Simulation summary

Compound & Symmetry & System & Theory & Remark & Result & observed \\
\hline
α-MoO$_{3}$ & Pnma & arsenic substitutional on molybdenum, As doping level: 25% & evGW0@r2SCAN & - & calculated max. energy gap near E$_{F}$ 1.823 eV; calculated energy gap between occupied and unoccupied states 1.823 eV & undoped MoO3 (Pnma): optical gap 3.1 eV (commercial sample, approximate, optical absorption edge) \\
MnCu$_{2}$Ga & Fm$\bar{3}$m & (110)-oriented surface, 4.1 Å thick film & BEEF-vdW & doubtful: it includes the strain energy of another functional's geometry & surface energy γ 1.20 J/m2 & - \\
MgAu$_{2}$F$_{8}$ & C2/m & sulfur substitutional on fluorine (site 1 of 3), sublattice concentration 1/24 & HSE06+D3 & - & cell parameter a 9.072 Å; lattice parameter b 6.493 Å; c-axis length 5.620 Å; mean distance between the dopant and its 2 nearest neighbours 2.375 Å; relative variation of the volume per atom 4.717 % & - \\
Ti$_{6}$NbMoC$_{4}$ & R3m & neutral vacancy on the carbon sublattice (next to 1 Mo, 1 Nb and 4 Ti), calculated in a cell of 24 atoms & HSE & - & mean density of states in a window of roughly ±0.4 eV centred on E$_{F}$ 0.511 states/eV per atom & - \\
MnPd$_{4}$Cu$_{4}$ & - & (110) surface slab, thickness ≈ 11 Å, indices referred to the ordered cell, Zn substituted for the outermost Cu & GGA-PBEsol & - & work function 4.78 eV & - \\
SrScPd$_{2}$Al & I$\bar{4}$m2 & lead substitutional on aluminum, sublattice concentration 1/5 & GGA-PBEsol & - & mean density of states in a window of roughly ±0.4 eV centred on E$_{F}$ 0.710 states/eV per atom & - \\
SrCuInSe$_{3}$ & P2$_{1}$/m & neutral vacancy on the copper sublattice, calculated in a cell of 24 atoms & HSE & - & calculated max. energy gap near E$_{F}$ 1.076 eV; calculated energy gap between occupied and unoccupied states 0.000 eV & - \\
Sb$_{2}$SeTe$_{2}$ & P2/m & atomically thin sheet, 2 monolayers & HSE12 & - & calculated energy gap 0.86 eV & bulk Sb2SeTe2 (alloy, R-3m): band gap 0.24 eV (300 K, infrared transmission) \\
Hf$_{3}$SnO$_{8}$ & P2 & - & TPSS & doubtful: it includes the strain energy of another functional's geometry & alloy formation enthalpy from the Pbcn parent compounds SnO$_{2}$ and HfO$_{2}$ 9.107 meV atom⁻¹ & - \\
Y$_{3}$InO & P6$_{3}$/mmc & neutral vacancy on the indium sublattice, calculated in a cell of 30 atoms & TM & - & mean density of states in a window of roughly ±0.4 eV centred on E$_{F}$ 0.980 states/eV per atom & - \\
ScPtPd$_{2}$ & P4/mmm & neutral vacancy on the platinum sublattice, vs. pure elements, 32 atoms/cell & BEEF-vdW & doubtful: it includes the strain energy of another functional's geometry & E$_{f}$ 1.84 eV & - \\
wurtz-stannite Cu$_{2}$CdSiS$_{4}$ & - & tantalum substitutional on cadmium, sublattice concentration 1/4 & r²SCAN & - & ΔE$_{sub}$ 2.56 eV & - \\
Hf8NiGe3 & P422 & - & MACE-MPA-0 (machine-learned potential) & - & V/N 19.1 Å³/atom & - \\
Tl3InCu2Cl4Br4 & Amm2 & - & GGA-PBEsol & - & mass per unit volume 6.108 g/cm^3; ⟨d$_{NN}$⟩ 2.651 Å; cell parameter a 6.708 Å; lattice parameter b 6.698 Å; c-axis length 15.93 Å; mean bond length at the Tl site for 9-fold coordination 3.298 Å & - \\
HfTi3In2Al2 & I4mm & - & r2SCAN+rVV10+SOC & - & V/N 17.9 Å³/atom & - \\
Zr$_{4}$TiZn & P4/mmm & - & MACE-MPA-0 (machine-learned potential) & doubtful: it relaxed to a cell whose proportions differ from the given one's by over 8% & V/N 20.8 Å³/atom & - \\
AuCu$_{5}$ & - & (10$\bar{1}$0) surface slab, thickness ≈ 12 Å, indexed as {11-20} in the underlying hexagonal cell, Zn substituted for the outermost Cu & r²SCAN & - & mean density of states in a window of roughly ±0.2 eV centred on E$_{F}$ 0.361 states/eV per atom & - \\
NiHfAs2 & Pnma & (001) surface, 13.0 Å film & PBEsol+DMFT & - & calculated energy gap 0.00 eV & - \\
GaAlSe$_{3}$ & - & neutral aluminum-on-gallium antisite defect in a sheet, calculated in a cell of 30 atoms & GGA-PBEsol & doubtful & ionization energy 6.24 eV & - \\
BaSrPtGe & R3m & (11-20) surface, 6.6 Å film & r²SCAN & - & work function 2.74 eV & - \\
ordered ScAs$_{0.25}$Sb$_{0.75}$ & Cmmm & bismuth substitutional on arsenic, sublattice concentration 1/4 & r2SCAN+SOC & - & mean density of states in a window of roughly ±0.4 eV centred on E$_{F}$ 0.174 states/eV per atom & - \\
AuCu$_{2}$ & P6$_{3}$/mmc & - & r2SCAN+SOC & - & mean density of states in a window of roughly ±0.4 eV centred on E$_{F}$ 0.307 states/eV per atom & - \\
PdV$_{2}$Te$_{6}$ & C2/m & atomically thin sheet, 2 monolayers & rVV10 & - & cleaving energy 0.56 J/m2 & - \\
AlB2-type MoB$_{2}$ & - & niobium substitutional on molybdenum, Nb doping level: 25% & HSE & - & mean density of states in a window of roughly ±0.4 eV centred on E$_{F}$ 0.347 states/eV per atom & - \\
4H-AgI & - & atomically thin sheet, 4 monolayers & PET-OMat-S+D3(BJ) (machine-learned potential) & - & cleaving energy 0.28 J/m2 & - \\
Rh$_{5}$Cu & C2/m & (010)-oriented surface, 3.8 Å thick film & WC & doubtful: it includes the strain energy of another functional's geometry & surface energy γ 2.74 J/m2 & - \\
Cu$_{2}$CdGeSe$_{4}$ & Pmn2$_{1}$ & (110)-oriented surface, 10.4 Å thick film & GGA-PBEsol & - & surface energy γ 0.26 J/m2 & - \\
MgZn$_{3}$Cd$_{2}$S$_{4}$Se$_{2}$ & P1 & - & GGA-PBEsol & - & V/N 22.5 Å³/atom & - \\
Sr4Zn & Pm-3m & - & r²SCAN & - & mean density of states in a window of roughly ±0.4 eV centred on E$_{F}$ 1.259 states/eV per atom & - \\
Mg$_{4}$RhNi & P4/mmm & (110)-oriented surface, 6.6 Å thick film & HSEsol & doubtful & mean density of states in a window of roughly ±0.2 eV centred on E$_{F}$ 0.453 states/eV per atom & - \\
BaMgBiH & P3m1 & - & PET-OMAD-S (machine-learned potential) & - & shear modulus (VRH average) 17.46 GPa; Hill Young's modulus E$_{H}$ 43.57 GPa; C11 65.32 GPa; C12 26.19 GPa; C13 17.24 GPa; C33 30.23 GPa & - \\
Pd$_{3}$Ni & P6$_{3}$/mmc & (0001)-oriented surface, 4.4 Å thick film & DFT-LDA & doubtful: it includes the strain energy of another functional's geometry & surface energy γ 2.02 J/m2 & - \\